Computed values

formula	space group	case	measured	functional	remark	calculated bandgap energy [eV]
BaGeS2	Pm	-	-	HSE06	-	1.6
trigonal Hf3C2P	No. 164	-	-	HSE12s+SOC	-	0.0
orthorhombic InAl2PAs2	No. 44	at 1 GPa	-	DSH	-	2.3
rhombohedral Zn7S2Se2Te3	No. 160	-	-	HSE06	-	1.3
trigonal InGa3Te3S	No. 156	at 1 GPa	-	optB86b-vdW	-	0.4
monoclinic NaICl2	No. 15	+1% biaxial strain in the (001) plane	-	PBE0	-	3.4
monoclinic Cs4Ca2Te3S	No. 8	+4.5% shear strain between [001] and [010]	-	SCAN	-	2.7
monoclinic WTiSi2	No. 11	-	-	HSE12s	-	0.0
orthorhombic ZnGeO3	No. 38	+3% uniaxial strain along [010], other dimensions held	-	HSEsol	-	3.1
tetragonal ordered MgS0.8Te0.2	No. 119	+2.25% biaxial strain in the (001) plane	-	HSE06	-	2.7
orthorhombic LaYS3	No. 63	-	LaYS3 (P21/m): band gap 2.0 eV (at an unstated temperature)	LDA (VWN)	-	0.7
cubic V	No. 223	-	V (phase not stated): band gap 0 eV (metallic, no gap)	HSE06	-	0.0
Sn6SiO8	F-43m	-	-	sX-LDA	-	1.8
KNO3	Pmmn	-	-	HSE06	-	5.2
tetragonal ZrTi2CuIn2	No. 139	-	-	HSE06	-	0.0
Ga3AlPAs3	P3m1	-	-	AM05	-	0.9
zincblende HgS	-	-	HgS (F-43m): optical gap 0.54 eV (film, absorption edge from transmission and reflection)	M06-SX	-	0.6
monoclinic MgP4	No. 14	at 7.5 GPa	-	M06-HF	-	4.9
orthorhombic TiNbWAg	No. 47	-	-	PBEsol	-	0.0
rhombohedral In7PAs6	No. 160	+2% uniaxial strain along [11-20]	-	HSE06	-	0.4
hexagonal V4ZnC2Sb	No. 187	-	-	HSE06	-	0.0
triclinic Al3InP2AsSb	No. 1	-	-	HSE06	-	1.8
VPd	Pmma	+0.75% uniaxial strain along [100]	-	HSE12	-	0.0
rhombohedral SbGaPAs	No. 160	-	-	HSE06	doubtful	0.3
orthorhombic ZrMo2Si6	No. 21	-	-	HSE06	-	0.0
CsCdBiCl6	P312	on the lattice of TlCdBiCl6	-	HSE06	-	5.0
tetragonal MgCd2HgSe4	No. 121	+1.2% biaxial strain in the (001) plane	-	DD-r²SCANH	-	1.8
Hg4SeTe3	Amm2	-	-	HSE06	-	0.0
chalcopyrite ZnGeAs2	-	-	band gap 1.15 eV (chalcopyrite, 300 K)	evGW0@r²SCAN	-	1.2
hexagonal LaAuSi	No. 186	-	-	HSE06	-	0.0
monoclinic Hf3GeO8	No. 12	on the lattice of Ti3GeO8	-	DD-r²SCANH	doubtful: the cells may differ in a second way, such as a distortion that only some of them made, so their differences needn't come from the stated change	5.8
cubic Pd7Fe	No. 225	-	-	PBEsol	-	0.0